Relaxed structures from a DFT study of interstitial Fe in Ga2O3 (R-3c)

They can include metastable forms and reference structures, such as a clean host or a free molecule. Learned potentials proposed many of the starting structures, and made any amorphous part.

A periodic cell (FeGa32O48, charge +4, atomic moments summing to 2 μB), relaxed in r2SCAN with forces of up to 0.28 eV/Å left:
81
Lattice="-4.9855 -8.6352 0 -9.971 0 0 -4.9855 -2.8784 -8.9624" pbc="T T T"
Ga -14.964 -5.749 -8.869
Ga -14.959 -8.643 -8.706
Ga -9.979 -8.628 -8.677
Ga -12.459 -4.3 -8.706
Ga -7.505 -4.307 -8.706
O -13.953 -10.066 -7.936
O -9.002 -10.088 -7.9
O -16.693 -8.736 -7.909
O -11.73 -8.745 -7.898
O -9.204 -7.05 -7.901
O -11.513 -5.755 -7.908
O -9.238 -4.467 -7.934
O -6.717 -2.759 -7.906
O -11.736 -2.716 -7.936
O -14.235 -7.114 -7.784
O -6.541 -5.698 -7.786
O -14.145 -4.433 -7.786
Ga -9.982 -2.871 -7.31
Ga -12.456 -7.19 -7.032
Ga -7.494 -7.202 -7.034
Ga -5.001 -2.859 -7.031
Ga -17.497 -10.069 -6.51
Ga -12.452 -10.036 -6.512
Ga -9.957 -5.783 -6.51
Ga -14.965 -5.752 -6.266
O -15.658 -10.181 -5.755
O -10.782 -4.137 -5.751
O -8.481 -2.935 -5.744
O -10.754 -10.208 -5.642
O -13.224 -8.531 -5.614
O -8.226 -8.513 -5.644
O -15.967 -7.197 -5.594
O -10.956 -7.168 -5.641
O -13.212 -5.898 -5.595
O -8.266 -5.871 -5.614
O -5.744 -4.163 -5.593
O -13.429 -2.855 -5.613
Ga -9.976 -8.63 -4.853
Ga -14.952 -8.607 -4.812
Ga -12.5 -4.313 -4.81
Ga -7.469 -4.337 -4.808
Fe -9.976 -2.873 -4.698
Ga -12.458 -7.178 -4.221
Ga -7.482 -7.209 -4.22
Ga -5.01 -2.866 -4.22
O -9.173 -4.228 -3.515
O -11.546 -2.888 -3.521
O -9.21 -1.5 -3.519
O -6.458 -8.654 -3.38
O -11.471 -8.596 -3.411
O -14.203 -7.353 -3.387
O -9.201 -7.35 -3.409
O -11.719 -5.567 -3.379
O -6.76 -5.609 -3.385
O -3.985 -4.29 -3.386
O -6.772 -3.029 -3.377
O -4.275 -1.303 -3.409
Ga -9.982 -5.835 -2.627
Ga -4.993 -5.752 -2.587
Ga -7.411 -1.393 -2.628
Ga -2.571 -1.388 -2.627
Ga -9.977 -2.873 -2.343
Ga -9.979 -8.628 -1.992
Ga -14.987 -8.518 -1.934
Ga -12.556 -4.388 -1.933
Ga -7.38 -4.349 -1.935
O -13.241 -8.82 -1.218
O -8.217 -8.776 -1.172
O -10.735 -7.032 -1.172
O -5.783 -7.016 -1.157
O -13.477 -5.803 -1.158
O -8.511 -5.71 -1.213
O -5.693 -4.44 -1.159
O -10.739 -4.277 -1.207
O -8.385 -2.832 -1.205
O -3.198 -2.726 -1.215
O -10.814 -1.512 -1.208
O -6 -1.447 -1.171
Ga -12.482 -7.211 -0.362
Ga -7.499 -7.172 -0.36
Ga -4.972 -2.872 -0.362

A periodic cell (FeGa32O48, charge +5, atomic moments summing to 2.9 μB), relaxed in r2SCAN:
81
Lattice="-4.9855 -8.6352 0 -9.971 0 0 -4.9855 -2.8784 -8.9624" pbc="T T T"
Ga -9.945 -8.666 -8.696
Ga -12.475 -4.312 -8.696
Ga -7.441 -4.3 -8.697
Ga -14.938 -8.639 -8.444
O -9.115 -7.076 -7.968
O -11.516 -5.827 -7.967
O -9.231 -4.373 -7.966
O -13.902 -10.052 -7.805
O -8.956 -10.073 -7.848
O -16.68 -8.828 -7.804
O -11.638 -8.729 -7.789
O -14.233 -7.033 -7.804
O -6.537 -5.734 -7.792
O -14.186 -4.463 -7.847
O -11.683 -2.812 -7.791
O -6.717 -2.74 -7.846
Ga -7.428 -7.251 -7.076
Ga -12.509 -7.2 -7.075
Ga -4.967 -2.879 -7.058
Ga -9.923 -2.825 -7.074
Ga -9.954 -5.761 -6.922
Ga -17.445 -10.089 -6.422
Ga -12.43 -10.084 -6.422
Ga -14.941 -5.741 -6.424
O -15.69 -10.251 -5.614
O -10.722 -10.244 -5.6
O -13.169 -8.485 -5.614
O -8.213 -8.451 -5.583
O -15.96 -7.179 -5.613
O -10.706 -7.078 -5.553
O -13.153 -5.923 -5.585
O -8.433 -5.753 -5.551
O -10.718 -4.447 -5.553
O -5.687 -4.186 -5.6
O -13.451 -2.853 -5.6
O -8.494 -2.906 -5.581
Ga -9.933 -8.749 -4.804
Ga -14.94 -8.636 -4.799
Ga -12.553 -4.285 -4.803
Ga -7.374 -4.246 -4.801
Fe -9.953 -5.756 -4.493
Ga -12.532 -7.273 -4.174
Ga -7.353 -7.235 -4.175
Ga -4.966 -2.884 -4.182
Ga -9.974 -2.765 -4.172
O -6.456 -8.667 -3.38
O -11.412 -8.612 -3.396
O -14.22 -7.332 -3.38
O -9.188 -7.069 -3.433
O -11.473 -5.764 -3.431
O -6.754 -5.596 -3.393
O -9.199 -4.438 -3.431
O -3.946 -4.34 -3.365
O -11.694 -3.068 -3.398
O -6.736 -3.034 -3.365
O -9.183 -1.272 -3.379
O -4.218 -1.268 -3.364
Ga -4.964 -5.777 -2.555
Ga -7.475 -1.436 -2.557
Ga -2.463 -1.431 -2.559
Ga -9.951 -5.764 -2.062
Ga -9.982 -8.697 -1.899
Ga -14.938 -8.639 -1.924
Ga -12.475 -4.269 -1.902
Ga -7.397 -4.32 -1.901
O -8.223 -8.708 -1.189
O -13.368 -5.787 -1.189
O -5.673 -4.488 -1.175
O -8.27 -2.792 -1.192
O -3.225 -2.692 -1.178
O -6.005 -1.47 -1.174
O -13.19 -8.782 -1.134
O -5.721 -7.057 -1.132
O -10.949 -1.447 -1.134
O -10.676 -7.147 -1.015
O -8.392 -5.695 -1.013
O -10.788 -4.446 -1.015
Ga -4.967 -2.882 -0.539
Ga -12.465 -7.221 -0.284
Ga -7.433 -7.208 -0.282
Ga -9.962 -2.854 -0.283

A periodic cell (FeGa32O48, charge +5, net moment 3 μB), relaxed in HSE06:
81
Lattice="-4.9855 -8.6352 0 -9.971 0 0 -4.9855 -2.8784 -8.9624" pbc="T T T"
Ga -14.96 -5.748 -8.854
Ga -14.963 -8.626 -8.711
Ga -9.978 -8.629 -8.666
Ga -12.469 -4.309 -8.708
Ga -7.485 -4.313 -8.71
O -13.954 -10.05 -7.939
O -9.004 -10.097 -7.899
O -16.684 -8.75 -7.896
O -11.734 -8.738 -7.897
O -9.195 -7.05 -7.9
O -11.503 -5.741 -7.896
O -9.223 -4.473 -7.937
O -6.735 -2.757 -7.892
O -11.741 -2.724 -7.936
O -14.23 -7.113 -7.783
O -6.539 -5.704 -7.784
O -14.146 -4.43 -7.785
Ga -9.976 -2.87 -7.453
Ga -12.454 -7.175 -7.036
Ga -7.481 -7.212 -7.036
Ga -5.014 -2.866 -7.035
Ga -17.526 -10.071 -6.518
Ga -12.437 -10.006 -6.519
Ga -9.941 -5.81 -6.519
Ga -14.966 -5.753 -6.241
O -15.649 -10.201 -5.73
O -10.77 -4.12 -5.729
O -8.505 -2.935 -5.73
O -10.751 -10.21 -5.643
O -13.235 -8.532 -5.61
O -8.227 -8.512 -5.645
O -15.969 -7.193 -5.584
O -10.958 -7.17 -5.643
O -13.216 -5.903 -5.585
O -8.263 -5.862 -5.611
O -5.739 -4.164 -5.584
O -13.423 -2.863 -5.609
Ga -9.978 -8.629 -4.854
Ga -14.948 -8.578 -4.789
Ga -7.448 -4.353 -4.79
Ga -12.527 -4.326 -4.79
Fe -9.98 -2.874 -4.748
Ga -12.454 -7.186 -4.213
Ga -7.491 -7.208 -4.213
Ga -5.006 -2.859 -4.212
O -9.22 -4.191 -3.559
O -11.497 -2.869 -3.559
O -9.218 -1.556 -3.558
O -11.476 -8.609 -3.411
O -6.455 -8.647 -3.379
O -14.202 -7.359 -3.373
O -9.211 -7.34 -3.41
O -11.727 -5.567 -3.379
O -6.768 -5.605 -3.374
O -3.98 -4.286 -3.375
O -6.77 -3.036 -3.378
O -4.263 -1.298 -3.41
Ga -9.997 -5.833 -2.623
Ga -4.994 -5.751 -2.584
Ga -7.407 -1.407 -2.624
Ga -2.563 -1.376 -2.623
Ga -9.98 -2.873 -2.317
Ga -9.979 -8.629 -2.006
Ga -14.989 -8.517 -1.909
Ga -12.557 -4.39 -1.909
Ga -7.376 -4.346 -1.909
O -13.238 -8.827 -1.224
O -8.221 -8.775 -1.168
O -10.734 -7.037 -1.169
O -5.784 -7.014 -1.151
O -13.48 -5.804 -1.151
O -8.52 -5.707 -1.222
O -5.689 -4.44 -1.152
O -10.748 -4.274 -1.213
O -8.386 -2.842 -1.212
O -3.192 -2.719 -1.223
O -10.805 -1.507 -1.211
O -5.998 -1.445 -1.168
Ga -12.483 -7.214 -0.374
Ga -7.502 -7.168 -0.374
Ga -4.966 -2.871 -0.374

A periodic cell (FeGa32O48, charge +4, net moment 2 μB), relaxed in HSE06:
81
Lattice="-4.9855 -8.6352 0 -9.971 0 0 -4.9855 -2.8784 -8.9624" pbc="T T T"
Ga -9.979 -8.66 -8.678
Ga -12.497 -4.309 -8.678
Ga -7.471 -4.304 -8.677
Ga -14.967 -8.634 -8.44
O -9.156 -7.074 -7.943
O -11.536 -5.815 -7.943
O -9.254 -4.38 -7.941
O -13.942 -10.05 -7.797
O -8.987 -10.073 -7.842
O -16.706 -8.816 -7.796
O -11.677 -8.724 -7.783
O -14.254 -7.038 -7.796
O -6.563 -5.742 -7.785
O -14.216 -4.46 -7.841
O -11.706 -2.802 -7.785
O -6.743 -2.737 -7.84
Ga -12.531 -7.19 -7.053
Ga -7.467 -7.249 -7.054
Ga -9.948 -2.832 -7.054
Ga -4.997 -2.879 -7.046
Ga -9.982 -5.757 -6.872
Ga -17.469 -10.089 -6.409
Ga -12.46 -10.076 -6.409
Ga -14.975 -5.745 -6.409
O -15.718 -10.247 -5.596
O -10.744 -10.231 -5.596
O -13.202 -8.486 -5.595
O -8.237 -8.469 -5.583
O -15.986 -7.183 -5.595
O -13.202 -5.917 -5.583
O -5.73 -4.185 -5.595
O -13.474 -2.863 -5.595
O -8.51 -2.89 -5.581
O -10.756 -7.084 -5.533
O -8.448 -5.766 -5.532
O -10.744 -4.428 -5.531
Ga -9.96 -8.727 -4.795
Ga -14.968 -8.637 -4.776
Ga -12.565 -4.295 -4.794
Ga -7.424 -4.253 -4.794
Fe -9.983 -5.758 -4.478
Ga -12.541 -7.263 -4.163
Ga -7.4 -7.222 -4.163
Ga -4.997 -2.879 -4.18
Ga -10.005 -2.79 -4.161
O -6.492 -8.654 -3.361
O -11.456 -8.626 -3.376
O -14.235 -7.331 -3.362
O -9.221 -7.088 -3.425
O -11.517 -5.75 -3.424
O -6.763 -5.599 -3.374
O -9.209 -4.432 -3.423
O -3.979 -4.334 -3.362
O -11.728 -3.047 -3.374
O -6.763 -3.031 -3.361
O -9.221 -1.286 -3.36
O -4.247 -1.269 -3.36
Ga -4.99 -5.772 -2.548
Ga -7.505 -1.44 -2.548
Ga -2.496 -1.428 -2.547
Ga -9.983 -5.759 -2.085
Ga -10.017 -8.685 -1.902
Ga -14.968 -8.637 -1.91
Ga -12.498 -4.267 -1.902
Ga -7.434 -4.326 -1.904
O -8.259 -8.714 -1.171
O -13.403 -5.774 -1.171
O -5.711 -4.478 -1.161
O -8.288 -2.792 -1.173
O -3.259 -2.7 -1.16
O -6.023 -1.466 -1.159
O -13.222 -8.78 -1.116
O -5.749 -7.057 -1.115
O -10.978 -1.443 -1.115
O -10.711 -7.136 -1.016
O -8.428 -5.702 -1.013
O -10.809 -4.443 -1.013
Ga -4.998 -2.882 -0.516
Ga -12.494 -7.213 -0.279
Ga -7.468 -7.207 -0.279
Ga -9.985 -2.856 -0.279

A periodic cell (FeGa32O48, charge +3, net moment 1 μB), relaxed in HSE06:
81
Lattice="-4.9855 -8.6352 0 -9.971 0 0 -4.9855 -2.8784 -8.9624" pbc="T T T"
Ga -9.971 -8.656 -8.683
Ga -12.479 -4.308 -8.683
Ga -7.461 -4.309 -8.682
Ga -14.954 -8.635 -8.464
O -9.156 -7.074 -7.937
O -11.519 -5.807 -7.937
O -9.238 -4.393 -7.933
O -13.942 -10.061 -7.802
O -8.98 -10.072 -7.845
O -16.695 -8.8 -7.802
O -11.675 -8.735 -7.798
O -14.229 -7.044 -7.8
O -6.538 -5.746 -7.798
O -14.2 -4.455 -7.844
O -11.696 -2.789 -7.798
O -6.729 -2.742 -7.844
Ga -12.5 -7.192 -7.033
Ga -7.464 -7.232 -7.035
Ga -4.985 -2.879 -7.044
Ga -9.946 -2.849 -7.034
Ga -9.973 -5.761 -6.837
Ga -17.455 -10.084 -6.413
Ga -12.452 -10.078 -6.412
Ga -14.96 -5.748 -6.412
O -15.708 -10.24 -5.593
O -10.73 -10.226 -5.602
O -13.197 -8.492 -5.595
O -8.225 -8.48 -5.591
O -15.966 -7.185 -5.593
O -10.803 -7.115 -5.555
O -13.199 -5.908 -5.591
O -8.388 -5.803 -5.551
O -10.726 -4.367 -5.551
O -5.724 -4.187 -5.6
O -13.457 -2.866 -5.601
O -8.485 -2.887 -5.588
Ga -9.954 -8.703 -4.801
Ga -14.956 -8.637 -4.774
Ga -12.529 -4.299 -4.798
Ga -7.428 -4.272 -4.794
Fe -9.97 -5.758 -4.481
Ga -12.513 -7.245 -4.167
Ga -7.411 -7.217 -4.164
Ga -4.984 -2.879 -4.187
Ga -9.986 -2.813 -4.16
O -6.483 -8.65 -3.361
O -11.455 -8.63 -3.373
O -14.217 -7.33 -3.362
O -9.214 -7.149 -3.41
O -11.552 -5.714 -3.411
O -6.742 -5.608 -3.371
O -9.137 -4.402 -3.406
O -3.974 -4.332 -3.368
O -11.715 -3.036 -3.371
O -6.744 -3.025 -3.367
O -9.211 -1.29 -3.359
O -4.233 -1.276 -3.368
Ga -4.98 -5.769 -2.549
Ga -7.488 -1.438 -2.55
Ga -2.486 -1.432 -2.548
Ga -9.968 -5.756 -2.124
Ga -9.995 -8.667 -1.928
Ga -14.956 -8.637 -1.917
Ga -12.476 -4.284 -1.926
Ga -7.441 -4.324 -1.929
O -8.244 -8.727 -1.163
O -13.402 -5.771 -1.163
O -5.712 -4.472 -1.162
O -8.265 -2.781 -1.164
O -3.245 -2.716 -1.16
O -5.998 -1.455 -1.16
O -13.211 -8.775 -1.117
O -5.74 -7.061 -1.117
O -10.96 -1.444 -1.117
O -10.703 -7.123 -1.028
O -8.422 -5.71 -1.024
O -10.785 -4.442 -1.024
Ga -4.986 -2.882 -0.498
Ga -12.48 -7.207 -0.279
Ga -7.461 -7.208 -0.279
Ga -9.969 -2.86 -0.278

A periodic cell (FeGa32O48, charge +1, net moment 3 μB), relaxed in HSE06 with forces of up to 0.11 eV/Å left:
81
Lattice="-4.9855 -8.6352 0 -9.971 0 0 -4.9855 -2.8784 -8.9624" pbc="T T T"
Ga -9.976 -8.648 -8.678
Ga -12.472 -4.305 -8.68
Ga -7.462 -4.318 -8.68
Ga -14.955 -8.632 -8.522
O -9.183 -7.064 -7.901
O -11.501 -5.784 -7.904
O -9.226 -4.41 -7.904
O -13.965 -10.076 -7.819
O -8.994 -10.07 -7.842
O -16.699 -8.768 -7.819
O -11.699 -8.764 -7.835
O -14.198 -7.056 -7.816
O -6.497 -5.753 -7.84
O -14.193 -4.445 -7.843
O -11.713 -2.75 -7.838
O -6.723 -2.753 -7.841
Ga -12.464 -7.208 -7.005
Ga -7.464 -7.196 -7.008
Ga -9.979 -2.862 -7.009
Ga -4.984 -2.88 -7.027
Ga -9.971 -5.741 -6.737
Ga -17.456 -10.074 -6.42
Ga -12.461 -10.081 -6.419
Ga -14.949 -5.755 -6.419
O -15.713 -10.19 -5.601
O -10.734 -10.228 -5.604
O -13.226 -8.514 -5.597
O -8.233 -8.502 -5.603
O -10.949 -7.252 -5.608
O -15.924 -7.201 -5.598
O -13.209 -5.895 -5.603
O -8.184 -5.872 -5.617
O -5.723 -4.191 -5.605
O -10.777 -4.148 -5.621
O -13.458 -2.863 -5.604
O -8.464 -2.882 -5.605
Ga -9.962 -8.693 -4.781
Ga -14.954 -8.634 -4.772
Ga -12.512 -4.3 -4.788
Ga -7.44 -4.287 -4.788
Fe -9.97 -5.758 -4.483
Ga -12.5 -7.229 -4.174
Ga -7.428 -7.216 -4.173
Ga -4.986 -2.882 -4.189
Ga -9.979 -2.823 -4.181
O -6.483 -8.653 -3.357
O -11.476 -8.635 -3.356
O -14.217 -7.325 -3.357
O -6.731 -5.621 -3.357
O -8.993 -4.266 -3.353
O -4.016 -4.316 -3.363
O -11.707 -3.014 -3.358
O -6.715 -3.002 -3.364
O -9.207 -1.288 -3.357
O -4.227 -1.326 -3.361
O -9.164 -7.366 -3.34
O -11.755 -5.645 -3.344
Ga -4.991 -5.761 -2.542
Ga -7.48 -1.436 -2.543
Ga -2.485 -1.442 -2.542
Ga -9.969 -5.775 -2.226
Ga -9.962 -8.654 -1.953
Ga -12.476 -4.32 -1.953
Ga -7.476 -4.309 -1.957
Ga -14.956 -8.636 -1.935
O -13.217 -8.764 -1.12
O -8.228 -8.766 -1.124
O -10.714 -7.106 -1.058
O -5.747 -7.071 -1.119
O -13.444 -5.763 -1.122
O -8.44 -5.732 -1.057
O -10.757 -4.452 -1.061
O -5.742 -4.461 -1.146
O -8.241 -2.752 -1.127
O -3.241 -2.748 -1.143
O -10.947 -1.446 -1.119
O -5.975 -1.44 -1.143
Ga -4.986 -2.884 -0.44
Ga -12.478 -7.199 -0.281
Ga -7.469 -7.211 -0.281
Ga -9.965 -2.869 -0.283

A periodic cell (FeGa32O48, net moment 4 μB), relaxed in HSE06:
81
Lattice="-4.9855 -8.6352 0 -9.971 0 0 -4.9855 -2.8784 -8.9624" pbc="T T T"
Ga -9.979 -8.651 -8.677
Ga -12.469 -4.306 -8.675
Ga -7.46 -4.318 -8.677
Ga -14.952 -8.634 -8.515
O -9.181 -7.068 -7.906
O -11.494 -5.785 -7.905
O -9.226 -4.415 -7.904
O -13.966 -10.083 -7.818
O -8.994 -10.073 -7.844
O -16.7 -8.77 -7.816
O -11.703 -8.765 -7.839
O -14.197 -7.052 -7.814
O -6.493 -5.755 -7.843
O -14.191 -4.445 -7.84
O -6.724 -2.752 -7.841
O -11.712 -2.75 -7.836
Ga -12.464 -7.207 -7.006
Ga -7.46 -7.196 -7.01
Ga -9.979 -2.869 -7.007
Ga -4.985 -2.88 -7.029
Ga -9.956 -5.757 -6.734
Ga -17.455 -10.077 -6.415
Ga -12.46 -10.081 -6.416
Ga -14.951 -5.752 -6.414
O -15.713 -10.197 -5.6
O -10.732 -10.224 -5.605
O -13.23 -8.519 -5.598
O -8.234 -8.504 -5.607
O -10.96 -7.253 -5.617
O -15.919 -7.204 -5.598
O -13.214 -5.893 -5.602
O -8.17 -5.864 -5.629
O -10.781 -4.165 -5.615
O -5.722 -4.186 -5.607
O -13.458 -2.862 -5.601
O -8.465 -2.881 -5.603
Ga -9.96 -8.686 -4.786
Ga -14.953 -8.64 -4.773
Ga -12.517 -4.299 -4.779
Ga -7.438 -4.285 -4.788
Fe -9.97 -5.758 -4.478
Ga -12.503 -7.231 -4.173
Ga -7.423 -7.218 -4.183
Ga -4.987 -2.876 -4.189
Ga -9.98 -2.83 -4.175
O -6.482 -8.654 -3.361
O -11.475 -8.635 -3.359
O -14.219 -7.33 -3.355
O -6.726 -5.624 -3.36
O -4.022 -4.312 -3.364
O -11.706 -3.012 -3.355
O -6.71 -2.997 -3.363
O -9.208 -1.292 -3.356
O -4.227 -1.319 -3.362
O -9.158 -7.354 -3.347
O -11.772 -5.652 -3.332
O -8.979 -4.262 -3.345
Ga -4.989 -5.764 -2.548
Ga -7.48 -1.435 -2.546
Ga -2.485 -1.44 -2.547
Ga -9.985 -5.76 -2.225
Ga -9.961 -8.648 -1.955
Ga -12.481 -4.32 -1.952
Ga -7.476 -4.309 -1.956
Ga -14.955 -8.636 -1.933
O -13.216 -8.764 -1.121
O -8.228 -8.767 -1.125
O -10.714 -7.101 -1.057
O -5.75 -7.071 -1.121
O -13.447 -5.761 -1.119
O -8.446 -5.731 -1.056
O -5.744 -4.464 -1.147
O -10.76 -4.449 -1.055
O -8.237 -2.751 -1.123
O -3.241 -2.746 -1.145
O -10.946 -1.443 -1.117
O -5.975 -1.433 -1.143
Ga -4.988 -2.883 -0.446
Ga -12.481 -7.199 -0.285
Ga -7.471 -7.211 -0.286
Ga -9.961 -2.865 -0.284

A periodic cell (FeGa32O48, charge +6), relaxed in HSE06 with forces of up to 0.19 eV/Å left:
81
Lattice="-4.9855 -8.6352 0 -9.971 0 0 -4.9855 -2.8784 -8.9624" pbc="T T T"
Ga -14.969 -5.76 -8.888
Ga -14.965 -8.614 -8.708
Ga -9.974 -8.624 -8.66
Ga -12.503 -4.323 -8.729
Ga -7.457 -4.324 -8.724
O -9.017 -10.103 -7.901
O -13.98 -10.046 -7.872
O -16.677 -8.767 -7.875
O -11.744 -8.717 -7.904
O -9.19 -7.051 -7.887
O -11.497 -5.72 -7.901
O -9.189 -4.486 -7.905
O -6.75 -2.75 -7.888
O -11.778 -2.732 -7.924
O -14.227 -7.105 -7.79
O -6.536 -5.715 -7.793
O -14.166 -4.437 -7.801
Ga -10.003 -2.898 -7.707
Ga -7.466 -7.215 -7.034
Ga -12.456 -7.139 -7.038
Ga -5.028 -2.882 -7.039
Ga -17.575 -10.068 -6.53
Ga -12.397 -9.952 -6.536
Ga -9.926 -5.832 -6.509
Ga -14.956 -5.757 -6.251
O -10.746 -4.109 -5.732
O -8.461 -2.922 -5.658
O -15.705 -10.211 -5.618
O -10.746 -10.207 -5.646
O -13.24 -8.526 -5.606
O -8.229 -8.508 -5.639
O -15.964 -7.191 -5.575
O -10.963 -7.17 -5.644
O -13.206 -5.893 -5.587
O -8.257 -5.867 -5.593
O -5.738 -4.171 -5.584
O -13.429 -2.871 -5.613
Ga -9.982 -8.628 -4.851
Fe -9.916 -2.865 -4.869
Ga -12.524 -4.315 -4.765
Ga -14.933 -8.546 -4.74
Ga -7.406 -4.407 -4.735
Ga -12.453 -7.178 -4.209
Ga -7.495 -7.224 -4.204
Ga -5.001 -2.86 -4.213
O -9.235 -4.184 -3.593
O -11.52 -2.879 -3.565
O -9.212 -1.545 -3.59
O -11.48 -8.61 -3.415
O -6.461 -8.646 -3.362
O -14.194 -7.349 -3.353
O -9.219 -7.334 -3.405
O -11.726 -5.57 -3.38
O -3.987 -4.283 -3.365
O -6.771 -3.043 -3.378
O -4.263 -1.297 -3.411
O -6.773 -5.622 -3.341
Ga -10.001 -5.824 -2.62
Ga -4.987 -5.747 -2.572
Ga -7.42 -1.406 -2.637
Ga -2.562 -1.397 -2.634
Ga -9.985 -2.871 -2.381
Ga -9.982 -8.63 -2.031
Ga -14.991 -8.517 -1.886
Ga -12.552 -4.379 -1.905
Ga -7.376 -4.349 -1.869
O -13.239 -8.829 -1.223
O -8.521 -5.716 -1.203
O -10.737 -4.282 -1.231
O -8.389 -2.837 -1.236
O -3.196 -2.715 -1.214
O -10.808 -1.514 -1.226
O -5.989 -1.435 -1.152
O -8.238 -8.771 -1.143
O -10.729 -7.054 -1.142
O -5.777 -7.013 -1.137
O -13.475 -5.792 -1.141
O -5.685 -4.44 -1.142
Ga -12.493 -7.211 -0.39
Ga -7.494 -7.171 -0.385
Ga -4.965 -2.876 -0.377

A periodic cell (FeGa32O48, charge +6, net moment 2 μB), relaxed in HSE06 with forces of up to 0.16 eV/Å left:
81
Lattice="-4.9855 -8.6352 0 -9.971 0 0 -4.9855 -2.8784 -8.9624" pbc="T T T"
Ga -14.929 -5.782 -8.829
Ga -14.956 -8.636 -8.706
Ga -9.971 -8.629 -8.665
Ga -12.471 -4.284 -8.735
Ga -7.454 -4.336 -8.721
O -13.939 -10.066 -7.943
O -8.996 -10.1 -7.904
O -16.673 -8.753 -7.896
O -11.736 -8.734 -7.885
O -9.191 -7.049 -7.899
O -11.469 -5.694 -7.93
O -9.196 -4.478 -7.943
O -6.697 -2.779 -7.919
O -11.733 -2.72 -7.938
O -6.514 -5.726 -7.773
O -14.119 -4.455 -7.775
O -14.184 -7.16 -7.726
Ga -9.971 -2.886 -7.468
Ga -12.369 -7.108 -7.109
Ga -7.477 -7.222 -7.04
Ga -4.975 -2.89 -7.035
Ga -12.392 -10.113 -6.61
Ga -17.522 -10.067 -6.52
Ga -9.91 -5.797 -6.521
Ga -14.966 -5.774 -6.203
O -15.664 -10.197 -5.716
O -10.759 -10.219 -5.662
O -10.984 -7.155 -5.667
O -10.771 -4.124 -5.73
O -8.503 -2.946 -5.737
O -13.301 -8.669 -5.589
O -8.238 -8.508 -5.648
O -15.97 -7.214 -5.565
O -13.2 -5.928 -5.575
O -8.256 -5.862 -5.599
O -5.732 -4.173 -5.579
O -13.428 -2.857 -5.614
Ga -10.003 -8.63 -4.887
Ga -12.531 -4.304 -4.795
Ga -7.448 -4.344 -4.788
Ga -15.06 -8.61 -4.685
Fe -9.985 -2.879 -4.749
Ga -7.53 -7.188 -4.211
Ga -12.451 -7.085 -4.153
Ga -5.019 -2.861 -4.207
O -11.498 -2.856 -3.559
O -9.229 -1.543 -3.557
O -11.549 -8.603 -3.504
O -9.223 -4.177 -3.55
O -14.208 -7.365 -3.374
O -9.252 -7.335 -3.418
O -6.778 -5.602 -3.367
O -11.715 -5.522 -3.36
O -3.98 -4.285 -3.379
O -6.78 -3.029 -3.379
O -4.29 -1.286 -3.422
O -6.496 -8.628 -3.338
Ga -9.985 -5.813 -2.61
Ga -5.003 -5.743 -2.58
Ga -7.414 -1.397 -2.636
Ga -2.594 -1.377 -2.625
Ga -9.989 -2.861 -2.302
Ga -9.979 -8.62 -2.02
Ga -14.992 -8.516 -1.853
Ga -12.556 -4.387 -1.89
Ga -7.371 -4.333 -1.912
O -13.231 -8.819 -1.226
O -8.231 -8.776 -1.172
O -10.737 -7.039 -1.183
O -13.48 -5.806 -1.155
O -8.519 -5.7 -1.22
O -10.738 -4.274 -1.189
O -8.386 -2.842 -1.199
O -3.187 -2.714 -1.231
O -10.801 -1.506 -1.188
O -5.997 -1.425 -1.198
O -5.784 -6.998 -1.144
O -5.688 -4.431 -1.147
Ga -12.475 -7.204 -0.369
Ga -7.514 -7.168 -0.423
Ga -4.962 -2.854 -0.39

A periodic cell (FeGa32O48, charge +2), relaxed in HSE06 with forces of up to 0.22 eV/Å left:
81
Lattice="-4.9855 -8.6352 0 -9.971 0 0 -4.9855 -2.8784 -8.9624" pbc="T T T"
Ga -9.975 -8.651 -8.681
Ga -12.473 -4.308 -8.681
Ga -7.463 -4.315 -8.68
Ga -14.955 -8.637 -8.5
O -9.172 -7.066 -7.916
O -11.505 -5.796 -7.916
O -9.235 -4.41 -7.915
O -13.952 -10.072 -7.812
O -8.985 -10.072 -7.846
O -16.7 -8.786 -7.811
O -11.688 -8.744 -7.813
O -14.216 -7.049 -7.811
O -6.522 -5.752 -7.813
O -14.198 -4.452 -7.845
O -11.699 -2.774 -7.812
O -6.727 -2.746 -7.844
Ga -12.485 -7.195 -7.014
Ga -7.47 -7.216 -7.012
Ga -9.956 -2.864 -7.012
Ga -4.984 -2.879 -7.032
Ga -9.971 -5.759 -6.766
Ga -17.454 -10.086 -6.414
Ga -12.451 -10.076 -6.413
Ga -14.962 -5.748 -6.414
O -15.708 -10.222 -5.598
O -10.726 -10.221 -5.601
O -13.209 -8.499 -5.598
O -8.227 -8.498 -5.603
O -15.951 -7.193 -5.597
O -10.866 -7.156 -5.559
O -13.212 -5.902 -5.603
O -8.308 -5.839 -5.558
O -10.733 -4.283 -5.559
O -5.73 -4.185 -5.6
O -13.454 -2.873 -5.6
O -8.471 -2.879 -5.601
Ga -9.954 -8.685 -4.79
Ga -14.956 -8.637 -4.774
Ga -12.513 -4.31 -4.789
Ga -7.444 -4.281 -4.789
Fe -9.969 -5.758 -4.48
Ga -12.497 -7.235 -4.172
Ga -7.427 -7.206 -4.172
Ga -4.984 -2.879 -4.187
Ga -9.985 -2.83 -4.171
O -11.469 -8.637 -3.36
O -6.486 -8.643 -3.361
O -14.21 -7.331 -3.361
O -9.207 -7.234 -3.402
O -11.631 -5.678 -3.403
O -6.728 -5.614 -3.358
O -9.072 -4.359 -3.402
O -3.989 -4.324 -3.364
O -11.713 -3.018 -3.36
O -6.731 -3.016 -3.364
O -9.214 -1.295 -3.36
O -4.231 -1.294 -3.363
Ga -4.979 -5.768 -2.547
Ga -7.489 -1.44 -2.548
Ga -2.485 -1.43 -2.547
Ga -9.971 -5.759 -2.195
Ga -9.984 -8.654 -1.948
Ga -14.956 -8.637 -1.929
Ga -12.471 -4.3 -1.95
Ga -7.457 -4.322 -1.949
O -5.726 -4.468 -1.151
O -3.24 -2.731 -1.151
O -13.214 -8.771 -1.117
O -8.242 -8.743 -1.148
O -5.743 -7.064 -1.116
O -13.418 -5.764 -1.148
O -8.252 -2.772 -1.149
O -10.956 -1.444 -1.116
O -5.989 -1.445 -1.15
O -10.706 -7.107 -1.046
O -8.437 -5.721 -1.045
O -10.769 -4.45 -1.046
Ga -4.985 -2.88 -0.461
Ga -12.478 -7.202 -0.281
Ga -7.467 -7.209 -0.281
Ga -9.966 -2.866 -0.281
